DFT results

Calculations on Cd5SSeTe3 in R3m (in the unit cell of Hg5SSeTe3) with hybrid DFT (HSE06) yield a theoretical minimum direct band gap of 0.990 eV.
Calculations on Cu2CaGeS2Te2 in Fmm2 with HISS yield a theoretical minimum direct band gap of 2.457 eV and a hole effective mass (harmonic mean over directions) of 0.565 m_e.
Calculations on RbHgGaF6 in P312 with HISS+SOC yield a theoretical minimum direct band gap of 6.030 eV, a Hill shear modulus of 11.36 GPa, a polycrystalline Young's modulus (Hill) of 30.39 GPa, an elastic stiffness coefficient c11 of 70.36 GPa, an elastic stiffness coefficient c12 of 48.24 GPa and an elastic stiffness coefficient c13 of 17.22 GPa.
Calculations on MgHg3S4 in P-43m with GW (G0W0 from r2SCAN) yield a theoretical minimum direct band gap of 1.283 eV.
Calculations on Ga2AlAs3 in P3m1 (P = 2 GPa) with WC yield a theoretical minimum direct band gap of 0.824 eV.
With hybrid DFT (HSE06), we obtain for CaZrN2 in R-3m (P = 12 GPa) a theoretical minimum direct band gap of 1.983 eV.
Calculations on HfSiO4 in I4_1/amd ((100) biaxial strain, ε∥ = +2%, ε⊥ = 0) with RS-DDH yield a theoretical minimum direct band gap of 8.242 eV.
Calculations on HfZrPtSe6 in P3m1 (+1% biaxial strain in the (0001) plane) with sX-LDA (remark: doubtful: the gap is so narrow that the bands may be crossed or inverted) yield a theoretical minimum direct band gap of 0.989 eV.
With hybrid DFT (HSE06), we obtain for Li2Cu2SeTe in P-6m2 a theoretical minimum direct band gap of 0.886 eV.
Experimentally, unstrained InSe (P-6m2) has a band gap of 1.31 eV (4 K, near-band-edge photoluminescence peak). With HSE06+D3(BJ), we obtain for epsilon-InSe in P-6m2 ((0001) biaxial strain, ε∥ = +2.4%, ε⊥ = 0) a theoretical minimum direct band gap of 0.790 eV.
With hybrid DFT (HSE06), we obtain for CdAl2GeN4 in I-42m (in the unit cell of ZnAl2GeN4) a theoretical minimum direct band gap of 3.887 eV.
In the lab, MgZnO2 (alloy, P63mc) shows a band gap of 4.5 eV (film). Calculations on MgZnO2 in P4/nmm (-1.5% uniaxial strain parallel to [100]) with DFT (PBEsol) yield a theoretical minimum direct band gap of 2.925 eV.
Calculations on MgHgGe2As4 in I-4 with hybrid DFT (HSE06) yield a theoretical minimum direct band gap of 0.638 eV.
Calculations on Na3BiS4 in I-43m with DFT (r2SCAN) yield a theoretical minimum direct band gap of 1.101 eV.
With rMGGAC, we obtain for CaZnSi2N4 in I-4 a theoretical minimum direct band gap of 3.777 eV.
With SCAN, we obtain for Sc3Al2N5 in R-3m ((0001) biaxial strain, ε∥ = +3%, ε⊥ = 0) a theoretical minimum direct band gap of 2.152 eV.